Simulation summary

compound & symmetry & system & functional & remark & result & measured \\
\hline
rutile NbO$_2$ & - & - & DFT (PBEsol) & - & volume 11.6 Å³ per atom & NbO2 (I41/a): volume 11.72 Å³/atom (diffraction) \\
SnSi$_3$O$_8$ & C2/m, monoclinic & ε = +2% along [010], all other strain components zero & HSE06@PBE & - & theoretical band gap E$_g$ 4.66 eV & - \\
Ti$_4$HfSe$_{10}$ & P-3m1, trigonal & pressure: 4.5 GPa & PBE+D3(BJ) & - & volume change -7.919 % & - \\
tetragonal Nb$_4$N$_3$ & - & pressure: 4 GPa & r2SCAN meta-GGA & - & electronic DOS in a window of about ±0.2 eV centered on the Fermi energy 0.355 states/eV per atom & - \\
Ti$_4$CaSrSn$_2$O$_{12}$ & I4/mmm, tetragonal & - & SevenNet-0 (machine-learned potential) & without LO-TO splitting & ω$_{max}$(Γ) 768 1/cm & - \\
GeScSbTe$_4$ & - & isolated sheet & DFT (PBE) & doubtful & conduction band minimum below the vacuum level 4.76 eV & - \\
LaSc2F9 & Cmmm & - & DFT (PBE) & doubtful & electron effective mass 2.95 m_e & - \\
MoSe$_2$ & - & isolated sheet, under an in-plane biaxial strain of +1.5% & GFN1-xTB (tight binding) & - & strain energy per atom 4.417 meV/atom; mean in-plane 2D stress (positive = tensile) 1.385 N/m & - \\